DFT results

| formula | space group | case | theory | remark | result | lab value |
|---|---|---|---|---|---|---|
| Hf5TaAlC3 | P3m1 | - | MACE-MPA-0 (machine-learned potential) | - | formation energy per atom -0.51 eV/atom | - |
| 4H-ZnS | P63mc | - | GLLB-SC | - | computed energy gap 3.58 eV | band gap = 3.85 eV (4H) |
| Ba<sub>4</sub>CdO<sub>5</sub> | I4/m | - | B3LYP+SOC | - | computed energy gap 3.83 eV | - |
| Rb<sub>2</sub>K<sub>2</sub>CdP<sub>2</sub> | R-3m | - | M06-2X | - | computed minimum vertical band gap 2.958 eV | - |
| GdTe<sub>2</sub> | P4/nmm | [001] axis strained uniaxially by +2% | DFT-PBEsol | - | unit-cell edge length a 4.370 angstrom; c-axis length 9.024 angstrom; crystallographic density D<sub>x</sub> 7.950 g/cm³; average nearest-neighbour interatomic distance 3.174 angstrom; minimum first-shell distance around Gd 3.216 angstrom; longest Gd–X distance (X = first-shell neighbor) 3.284 angstrom | - |
| C3HClTe3 | P21/c | - | DSH | - | computed minimum vertical band gap 1.971 eV | - |
| PdPtCoTe<sub>6</sub> | P312 | - | MS-B86bl | - | computed energy gap 0.00 eV | - |
| CuAu-ordered GaP<sub>0.5</sub>As<sub>0.5</sub> | - | -2% biaxial strain parallel to (001) | r²SCAN+rVV10 | - | atomic volume 20.8 Å^3/atom | - |
| ordered In<sub>0.75</sub>Al<sub>0.25</sub>P | Cm | - | PET-OMat-S+D3(BJ) (machine-learned potential) | - | atomic volume 24.1 Å^3/atom | - |
| AuCu<sub>4</sub>Ni<sub>2</sub> | P-1 | - | EAM (force field) | - | atomic volume 12.3 Å^3/atom | - |
| CaMgGa<sub>2</sub>Al | I-4m2 | - | optB88-vdW | without LO-TO splitting | ω<sub>max</sub>(Γ) 286 cm^-1 | - |
| EuCo<sub>4</sub>P<sub>3</sub> | P4/mmm | - | DFT-r2SCAN | - | net magnetization 0.86 μB/atom | - |
| CuInSn | R-3m | - | DFT-PBEsol | - | bulk elastic modulus 63 GPa | - |
| Fe<sub>5</sub>RhPd<sub>2</sub> | I4/mmm | - | DFT-PBEsol | - | atomic volume 12.7 Å^3/atom | - |
| CsAlTe<sub>2</sub> | C2/c | - | DFT-PBEsol | - | atomic volume 39.4 Å^3/atom | - |
| Hf<sub>2</sub>WS<sub>2</sub>Se<sub>4</sub> | Cm | - | rev-vdW-DF2 | - | atomic volume 22.0 Å^3/atom | - |
| NOIF4 | I4cm | at 1 GPa | PET-OMAD-S+D3(BJ) (machine-learned potential) | - | atomic volume 15.1 Å^3/atom | - |
| Au2Al3Zn | Pn-3m | - | DFT-r2SCAN | doubtful | N(E) within ~0.4 eV of E<sub>F</sub> 0.339 states/eV per atom | - |
| Ti<sub>2</sub>FePd<sub>9</sub> | P4/mmm | - | DFT-r2SCAN | - | formation energy per atom -0.51 eV/atom | - |
| HfCuSi | P63/mmc | - | DFT-HSE06 | - | atomic volume 15.4 Å^3/atom | - |
| Ti<sub>3</sub>RuCoCu | I4/mmm | - | PBEsol+DMFT | - | largest persistent d-electron local moment in the paramagnet 0.506 μ_B; maximum equal-time d-shell moment 1.635 μ_B; quasiparticle mass enhancement factor m*/m<sub>b</sub> 1.456 | - |
| WPt<sub>7</sub> | I4/mmm | - | OFR2 | doubtful: it includes the strain energy of another functional's geometry | formation energy per atom -0.15 eV/atom | - |
| rutile SnO<sub>2</sub> | - | - | CHGNet 0.3.0 (machine-learned potential) | - | atomic volume 12.6 Å^3/atom | volume = 11.91 Å³/atom (diffraction) |
| CuP<sub>2</sub>MoSe<sub>6</sub> | C2 | - | PBEsol+DMFT | - | largest persistent d-electron local moment in the paramagnet 2.701 μ_B; maximum equal-time d-shell moment 2.973 μ_B | - |